Computed values

With SevenNet-l3i5 (machine-learned potential), we obtain for an Au-on-Pt substitution (Au_Pt) in NiPt3Se8 in R-3m, no. 166 (1 out of 12) (remark: doubtful: it includes the strain energy of another functional's geometry) a substitution energy E_sub of 1.34 eV.
With HSE06 hybrid DFT, we obtain for C substituting for As in Cd2Ge2P3As in C2 (1 in 4) (remark: doubtful: it includes the strain energy of another functional's geometry) a substitution energy E_sub of 3.47 eV.
Calculations on a neutral Si vacancy (V_Si) (site 11 of 15) in ordered Sn0.0625Si0.9375 in P3m1, no. 156 (Sn-rich environment, 64 atoms per supercell) with MACE-MPA-0 (machine-learned potential) (remark: doubtful: the cells may differ in a second way, such as a distortion that only some of them made, so their differences needn't come from the stated change) yield a formation energy E_f of 2.96 eV.
With GGA-PBEsol, we obtain for AlPtSc in Pnma, no. 62 a bulk elastic modulus of 134 GPa.
With r2SCAN meta-GGA, we obtain for the (100) facet of Sn2InY2 in P4/mbm, no. 127 (3.9 Å thick layer) an average nearest-neighbor distance ⟨d_NN⟩ of 3.077 Å, a vertical distance between the film's topmost and bottommost nuclei of 2.923 Å and a minimum interatomic distance of 2.983 Å.
Calculations on neutral antisite Al on the Ga sublattice (Al_Ga) (site 5 of 5) in AlGa5As3Sb3 in Pm, no. 6 (24 atoms/cell) with r2SCAN meta-GGA yield a theoretical ε(lowest unoccupied) − ε(highest occupied) of 0.000 eV.
Calculations on RuMoNb6 in I4/mmm, no. 139 with GGA-PBEsol yield a bulk elastic modulus of 215 GPa.
With r2SCAN meta-GGA, we obtain for neutral antisite Ag on the In sublattice (Ag_In) in InAgNi4 in F-43m, no. 216 (24-atom host supercell, chemical potentials taken from the elemental phases) (remark: doubtful) a formation energy E_f of 0.68 eV.
With r2SCAN+D3(BJ), we obtain for the (001) facet of orthorhombic yttrium indium oxide (8.2 Å thick layer) a theoretical E_g^dir of 2.517 eV.
With GGA-PBEsol, we obtain for neutral antisite Pd on the Ca sublattice (Pd_Ca) (14-fold site) in Pd2Ca3 in R-3, no. 148 (30 atoms/cell) a DOS within ~0.4 eV of E_F of 0.432 states/eV per atom.
Calculations on a Zr-on-Nb substitution (Zr_Nb) (12-fold site) in Nb5Se4 in I4/m, no. 87 (1 out of 15) with r2SCAN meta-GGA yield a substitution energy E_sub of -0.33 eV.
Experiment gives RbCaF3 (Pm-3m) a band gap of 10.9 eV. With GW (G0W0 from PBEsol), we obtain for RbCaF3 (rubidium calcium fluoride) in P4/mbm, no. 127 a theoretical band-gap energy of 9.95 eV.
With DFT-LDA, we obtain for a Sn-on-Sb substitution (Sn_Sb) (site 3 of 3) in AlGa2AsSb2 in P2, no. 3 (1 out of 8) a theoretical ε(lowest unoccupied) − ε(highest occupied) of 0.000 eV.
With GGA-PBEsol, we obtain for LaAu2AgAl2 in P-3m1 a softest optical mode frequency at q = 0 (negative if unstable) of 67.51 cm⁻¹.
Calculations on Al3Cu4Ir3 in P2/m, no. 10 with r2SCAN meta-GGA yield a minimum interatomic distance of 2.488 Å.
Calculations on a neutral Pd vacancy (V_Pd) (site 1 of 4) in BiPd9Nb2 in P4/mmm, no. 123 (24-atom host supercell, chemical potentials taken from the elemental phases) with r2SCAN+rVV10 yield a formation energy E_f of 0.71 eV.
Calculations on a sheet of Hf2ZrTaSe8 in Pm (2 layers) with vdW-DF2 yield a DOS within ~0.2 eV of E_F of 0.328 states/eV per atom.
Calculations on the (11-20) surface of MgHgZn2S4 in R3m (9.8 Å film) with HSEsol yield an electron affinity of 3.73 eV.
With OFR2, we obtain for a Ge-on-In substitution (Ge_In) in InAgMg2Te4 in I-42m, no. 121 (1 out of 4) a theoretical largest energy gap near the Fermi level of 0.545 eV and a theoretical ε(lowest unoccupied) − ε(highest occupied) of 0.000 eV.
Calculations on the (0001) facet of Mn3C2 in R-3c, no. 167 (8.8 Å thick layer) with PET-OMat-S (machine-learned potential) yield a specific surface energy of 2.45 J m⁻².
Calculations on VCu3S2Se2 in Cmm2, no. 35 with SCAN0 yield a theoretical band-gap energy of 2.68 eV.
With HSE06 hybrid DFT, we obtain for the (0001) facet of Ru (ruthenium metal) in R-3m, no. 166 (10.7 Å thick layer) (remark: doubtful: it includes the strain energy of another functional's geometry) a specific surface energy of 2.82 J m⁻².
Calculations on a neutral Ca vacancy (V_Ca) in InCa3N3 in P6_3/m, no. 176 (28-atom host supercell, chemical potentials taken from the elemental phases) with r2SCAN meta-GGA yield a formation energy E_f of 4.64 eV.
With rVV10, we obtain for ordered Sc2Se0.5S1.5Te in Cm, no. 8 a volume per atom of 24.7 A^3/atom.